rhombohedral germanium carbide (GeC) (space group No. 166), [1-100] axis strained uniaxially by +1%; PBEsol; calculated band gap 0.36 eV
VW3 (space group Fm-3m); PW91; volume 15.6 Å³/atom
Be (space group P63/mmc), at 5 GPa; r²SCAN; lowest optical phonon at the zone centre (negative if imaginary) 487.5 cm⁻¹; resistivity from phonons at 300 K (along c) 3.487 μΩ cm; electron-phonon coupling constant λ 0.158; electrons' mean free path at 300 K 76.18 nm [experimental value: Be (P63/mmc) at ambient pressure: resistivity = 3.58 μΩ cm (single crystal, along c, at normal temperature), electron–phonon coupling constant = 0.24 (recommended thermodynamic lambda)]
cubic NaAg2 (space group No. 227); PBEsol; volume 20.1 Å³/atom [experimental value: volume = 20.72 Å³/atom (diffraction)]
α-lithium aluminate (space group No. 166), [0001] axis strained uniaxially by -3%; PBEsol; energy relative to the unstrained cell 5.983 meV/atom; uniaxial stress, positive in tension -7.918 GPa
tetragonal ScAlN2 (space group No. 123), [110] axis strained uniaxially by +2.4%; PET-MAD-S 1.6 (machine-learned potential); volume 10.1 Å³/atom
MgO (space group Fm-3m); PBE+D4; volume 9.4 Å³/atom [experimental value: volume = 9.28 Å³/atom (77 K, diffraction)]
hexagonal LaCu2 (space group No. 191); r²SCAN; volume 20.6 Å³/atom [experimental value: volume = 20.76 Å³/atom (diffraction)]